Simulation summary

ordered Zr0.5Ti0.5C (P4/mmm, no. 123) / DFT (PBE) / unit cell dimension a 3.215 angstrom / unit-cell edge length c 4.526 angstrom / density 5.791 g/cm^3 / nearest-neighbor distance averaged over all atoms 2.263 angstrom / minimum nearest-neighbour distance 2.263 angstrom
tetragonal PdO (P42/mmc) / DFT (PBEsol) / unit cell dimension a 3.034 angstrom / unit-cell edge length c 5.341 angstrom / density 8.272 g/cm^3 / nearest-neighbor distance averaged over all atoms 2.021 angstrom / average distance from O to its 4 nearest neighbors 2.021 angstrom [experiment: a = 3.043, c = 5.336 Å, density 8.3 g/cm³ (tetragonal, 298 K)]
ordered Al0.625Ga0.375Te0.5Se0.5, atomically thin sheet / DFT (PBEsol) / unit cell dimension a 7.795 angstrom / lattice parameter b 13.51 angstrom / thickness between the outermost atoms 4.987 angstrom
ordered Ga0.8Al0.2P0.8As0.2 (Cm, no. 8) / DFT (r2SCAN) / unit cell dimension a 6.730 angstrom / lattice parameter b 3.885 angstrom / unit-cell edge length c 16.03 angstrom
InAl5N6 (C2/m, no. 12) / DFT (PBEsol) / unit cell dimension a 5.113 angstrom / lattice parameter b 8.866 angstrom / unit-cell edge length c 5.106 angstrom / density 5.079 g/cm^3 / nearest-neighbor distance averaged over all atoms 2.007 angstrom / β (conventional cell) 109.5 °
alpha-quartz SiO2 / DFT (PBE) / unit cell dimension a 5.023 angstrom / unit-cell edge length c 5.511 angstrom [experiment: a = 4.91, c = 5.4 Å (α-quartz)]
B1 CaSe, chlorine dopant on a selenium site (Cl_Se), 1 in 16 / DFT (PBE) / unit cell dimension a 5.949 angstrom / mean distance between the dopant and its 6 nearest neighbours 3.051 angstrom / relative change in volume per atom -0.782 %
ordered W0.5Mo0.5S1.5Se0.5 (R3m, no. 160), antimony dopant on a selenium site (Sb_Se), under -1.5% of biaxial strain in the (0001) plane (on the ordered crystal's own axes), 1 in 4 / rev-vdW-DF2 / unit cell dimension a 3.157 angstrom / unit-cell edge length c 38.47 angstrom / mean distance between the dopant and its 3 nearest neighbours 2.797 angstrom / relative change in volume per atom 1.742 %
monoclinic ZrO2 (P21/c, no. 14), yttrium dopant on a zirconium site (Y_Zr), 1 in 8 / DFT (PBEsol) / unit cell dimension a 5.220 angstrom / lattice parameter b 5.218 angstrom / unit-cell edge length c 5.329 angstrom / mean distance between the dopant and its 7 nearest neighbours 2.265 angstrom / relative change in volume per atom 2.400 %
NbTiSr2O6 (P4/mmm, no. 123), arsenic dopant on an oxygen site (As_O) (next to 2 Ti), 16.7% As / DFT (PBE) / unit cell dimension a 5.713 angstrom / unit-cell edge length c 4.648 angstrom / mean distance between the dopant and its 2 nearest neighbours 2.324 angstrom / relative change in volume per atom 18.10 %
Ta2NbSi6 (C222) / DFT (r2SCAN) / unit cell dimension a 4.786 angstrom / lattice parameter b 8.290 angstrom / unit-cell edge length c 6.563 angstrom
MoO3-II, tungsten dopant on a molybdenum site (W_Mo), 1 in 8 / rev-vdW-DF2 / unit cell dimension a 3.886 angstrom / lattice parameter b 3.711 angstrom / unit-cell edge length c 7.268 angstrom / mean distance between the dopant and its 4 nearest neighbours 1.853 angstrom / relative change in volume per atom -0.105 %
ScAl3O6 (Cm) / DFT (r2SCAN) / unit cell dimension a 10.81 angstrom / lattice parameter b 2.926 angstrom / unit-cell edge length c 6.337 angstrom
MgZnAl4S8 (I-4m2), Pb substituting for Al, 1 in 8 / DFT (PBEsol) / unit cell dimension a 7.210 angstrom / unit-cell edge length c 10.21 angstrom / mean distance between the dopant and its 6 nearest neighbours 2.709 angstrom / relative change in volume per atom 3.724 %
Mg2Cd2S3Se (Cmmm), under -1% of biaxial strain in the (010) plane ({001} on the underlying tetragonal axes) / DFT (PBE) / unit cell dimension a 7.623 angstrom / lattice parameter b 11.00 angstrom / unit-cell edge length c 3.810 angstrom
Pt3SnS4Se4 (P2/m, no. 10) / rVV10 / unit cell dimension a 6.482 angstrom / lattice parameter b 3.744 angstrom / unit-cell edge length c 10.74 angstrom / β (conventional cell) 90.36 °
FeCoB (Ima2) / DFT (PBEsol) / unit cell dimension a 4.161 angstrom / lattice parameter b 4.993 angstrom / unit-cell edge length c 4.985 angstrom / density 8.056 g/cm^3 / nearest-neighbor distance averaged over all atoms 2.111 angstrom / minimum nearest-neighbour distance 2.080 angstrom
MnRh2Pd2In (Pm), Au substituting for Pd (next to 2 In, 3 Mn, 1 Pd and 6 Rh), 12.5% Au / DFT (PBEsol) / unit cell dimension a 5.501 angstrom / lattice parameter b 3.922 angstrom / unit-cell edge length c 8.241 angstrom / mean distance between the dopant and its 12 nearest neighbours 2.768 angstrom / relative change in volume per atom 0.748 %
LaAlO3 (I4/mcm) / DFT (r2SCAN) / unit cell dimension a 5.349 angstrom / unit-cell edge length c 7.603 angstrom
MoN (P63/mmc, no. 194), indium dopant on a molybdenum site (In_Mo) (site 2 of 2), 1 in 16 / DFT (PBE) / unit cell dimension a 2.869 angstrom / unit-cell edge length c 11.57 angstrom / mean distance between the dopant and its 6 nearest neighbours 2.367 angstrom / relative change in volume per atom 2.004 %
SnPb2S3 (P-3m1, no. 164) / DFT (PBEsol) / unit cell dimension a 4.132 angstrom / unit-cell edge length c 10.13 angstrom
hexagonal diamond Si / DFT (PBEsol) / unit cell dimension a 3.824 angstrom / unit-cell edge length c 6.319 angstrom / density 2.331 g/cm^3 / nearest-neighbor distance averaged over all atoms 2.347 angstrom / shortest distance between non-H atoms 2.347 angstrom [experiment: a = 3.8, c = 6.28 Å (δ-Si, α-La type, decompressed from β-Si); Si (Fd-3m): density 2.33 g/cm³ (bulk)]
AlGaHgTe4 (C2, no. 5) / DFT (PBEsol) / unit cell dimension a 8.629 angstrom / lattice parameter b 11.84 angstrom / unit-cell edge length c 6.105 angstrom / density 6.075 g/cm^3 / nearest-neighbor distance averaged over all atoms 2.661 angstrom / average distance from Hg to its 4 nearest neighbors 2.816 angstrom
La3Si3Sb (P-6m2), Sn substituting for Sb, 1 in 4 / DFT-LDA / unit cell dimension a 4.614 angstrom / unit-cell edge length c 9.935 angstrom / mean distance between the dopant and its 3 nearest neighbours 2.613 angstrom / relative change in volume per atom -0.009 %